Calculated properties

Crystal, Space group, Case, lab value, Theory, Calculated energy gap [eV]
AuGe2, -, "film, in (311) orientation,, slab thickness of about 8 Å", -, GGA-PBE, 0.0
monoclinic WMo2S6, Cm, "2D sheet, number of layers: 2", -, PBE+D3(BJ), 1.2
Bi2Sb2S3Te3, -, sheet, -, GGA-PBE, 0.7
chalcopyrite AgGaS2, -, -, band gap = 2.55 eV (chalcopyrite), PBE+D3(BJ), 1.3
BaSr3In4O10, P1, -, -, HSE06@PBE, 2.2
orthorhombic ordered In0.5Ga0.5N, Pmc21, "(010) surface, 17.5 Å slab", "In0.5Ga0.5N (alloy, wurtzite, P63mc): band gap = 1.75 eV (film, 295 K, optical absorption)", HSE06@PBE, 1.4
Bi4Sb2Se9, -, sheet, -, WC, 0.6
rhombohedral Sn4GeS3Te2, R3m, -, -, r²SCAN, 0.1
Si4H, -, "2D sheet, F substituted for the outermost H atoms", -, HSE06@PBE, 1.5
hexagonal Mn3Sn, P63/mmc, "(0001) surface, 4.2 Å slab", -, DFT-LDA, 0.0
triclinic SnSiGe2O8, P-1, -, -, TPSS, 1.6
monoclinic CrPS4, C2/m, "2D sheet, number of layers: 2", bulk CrPS4 (C2/m): optical gap = 1.4 eV (optical absorption edge), rev-vdW-DF2, 0.6